Computed values

Compound & Space group & System & Method & Calculated VBM–CBM gap [eV] & experiment \\
\hline
Se₈Sn₂TiZr & - & free-standing 2D crystal & GGA-PBEsol & 0.39 & - \\
cubic O₆Pb₂ScTa & - & - & PBEsol0 & 4.69 & - \\
cubic Ba₂O₇Ta₂ & Fd-3m & - & GGA-PBE & 1.15 & - \\
tetragonal AuCl₄Cu₃ & I4/mmm & - & PBE+D3(BJ) & 0.00 & - \\
hexagonal AlTl₃ & P-6m2 & - & revPBE & 0.00 & - \\
Ir3Pd & Pm-3m & - & r²SCAN & 0.00 & - \\
orthorhombic LaNbO₆Sr₂ & Pmm2 & -1.5% (001) biaxial strain & PBE0@PBE & 4.73 & - \\
rhombohedral LiO₃Ta & R-3c & - & PBE0@PBE & 5.82 & LiO3Ta (R3c): band gap 4.8 eV \\
monoclinic Al₃As₄Ga & Pm & - & PBE+D3(BJ) & 1.19 & Ga0.25Al0.75As (alloy, F-43m): band gap 2.0 eV (300 K, indirect, Schottky barrier photoresponse) \\
orthorhombic O₄SiSn & Cmmm & - & DFT-LDA & 1.96 & - \\
β-Cl₂Mg & P-3m1 & +0.5% (0001) biaxial strain & GW (G0W0@PBE) & 8.05 & unstrained Cl2Mg (R-3m): band gap 7.5 eV (estimated from Cl K X-ray emission and absorption spectra) \\
CdZnO2 & P3m1 & +1.2% biaxial strain in the (0001) plane & GGA-PBEsol & 0.00 & - \\
tetragonal BaO₆SrTi₂ & P4/mmm & [110]–[001] shear strain: +3% & GLLB-SC & 3.80 & Ba0.5Sr0.5TiO3 (alloy, Pm-3m): optical gap 3.2 eV (film, spin-coated at 8000 rpm on Si, annealed at 850 C, Tauc plot from reflectance) \\
Pb2ZrSnO6 & Cm & +1.2% biaxial strain in the (001) plane & HSE06@PBE & 3.66 & - \\
Ta3CN2 & Amm2 & -2.4% biaxial strain in the (001) plane & RPBE & 0.00 & - \\
trigonal Cu₂InO₄Sc & P-3m1 & - & HSE & 2.10 & - \\
tetragonal FeKO₆Ti₂ & P4/mmm & - & r²SCAN & 0.00 & - \\
BaTiO3 & Amm2 & - & SCAN & 2.45 & BaTiO3 (tetragonal, P4mm): band gap 3.2 eV \\
tetragonal PbTiO3 & P4mm & - & HSE & 2.89 & - \\
rhombohedral BaBi₂Nb₂O₁₁ & R-3m & in the unit cell of BaNb₂V₂O₁₁ & GGA-PBEsol & 1.02 & - \\
hexagonal AlP₃Sc₂ & P-6m2 & - & MS2 & 0.00 & - \\
rhombohedral AuI₄In & R-3m & - & DFT-LDA & 0.00 & - \\
monoclinic LiMo₂NaO₄ & C2/m & -0.8% (100) biaxial strain & GGA-PBE & 0.00 & - \\
tetragonal KO₆ScSn₂ & P4/mmm & - & r²SCAN & 2.32 & - \\
rutile TiO2 & P42/mnm & -1.5% biaxial strain in the (100) plane & WC & 1.91 & unstrained TiO2 (rutile, P42/mnm): band gap 3.05 eV (approximate) \\
Na2TiMoO6 & Pmm2 & - & GGA-PBE & 0.78 & - \\
rock-salt NaCl & Fm-3m & - & HSE06@PBE & 6.30 & band gap 8.8 eV (cubic) \\
CrTaS4 & P-6m2 & at 0.5 GPa & DFT-LDA & 0.00 & - \\
GeMgSe₃ & - & free-standing 2D crystal & GGA-PBEsol & 0.00 & - \\
monoclinic CNa₂O₃ & - & +3% strain along the [001] axis, no transverse cell relaxation & PBE+D3 & 3.94 & - \\
tetragonal BaCaO₆Zr₂ & P4/mmm & - & HSE06@PBE & 5.22 & - \\
rhombohedral AgNO₃ & R-3c & - & HSE03 & 0.00 & - \\